First-principles data

Q: What does SCAN give for Al5B2P2As5 (R3m) (+3% biaxial strain in the (0001) plane, other dimensions held)?
A: The computed minimum direct band gap is 0.562 eV.

Q: What does PET-OMat-S (machine-learned potential) give for TiSe (#62) (-1.6% uniaxial deformation along [001])?
A: The volume per atom is 17.5 Å³/atom.
Measurements on unstrained TiSe (Pnma) find a volume of 17.56 Å³/atom (diffraction).

Q: What does PBEsol give for CaAg2I4 (#12)?
A: The compression modulus is 15 GPa.

Q: What does MACE-MPA-0 (machine-learned potential) give for SrPbSnO4 (Cmcm)?
A: The formation energy from the elements is -1.97 eV per atom.

Task: estimate the HSE12s result for NiPdRu2SiGe3 (#6).
Answer: density of states within about 0.4 eV of the Fermi energy 0.224 states/eV per atom

Q: What does PBEsol give for Pd2Ir7 (#189) (same cell size and shape as Ni7Pd2)?
A: The nearest-neighbor distance averaged over all atoms is 2.447 Å and the average first-shell bond length around the Ir site is 2.558 Å.

Task: estimate the r2SCAN result for Fe5ZrSc4 (#123) (at 6 GPa).
Answer: density of states within about 0.2 eV of the Fermi energy 0.751 states/eV per atom, Voigt–Reuss–Hill shear modulus 51.48 GPa, E_Hill 134.6 GPa, elastic stiffness constant C11 165.5 GPa, elastic stiffness constant C12 81.87 GPa and elastic stiffness constant C13 87.53 GPa

Q: What does HSE06 give for BaTeWO6 (#143)?
A: The me* is 1.56 m0.

Q: What does PET-MAD-S 1.6 (machine-learned potential) give for Ba6Bi3N2 (I4/mmm) (+2% uniaxial strain along [110])?
A: The elastic strain energy is 2.191 meV atom⁻¹ and the longitudinal stress in uniaxial tension (+) or compression (−) is 0.919 GPa.

Task: estimate the HSEsol result for SnSTe (Cm).
Answer: computed band gap Eg 0.00 eV

Q: What does BEEF-vdW give for ZnMg4Se5 (#166)?
A: The hole effective mass mh* harmonically averaged over directions is 0.627 m0.

Q: What does MGGAC give for HgAuCsSe2 (#67) (remark: doubtful)?
A: The me* is 0.39 m0.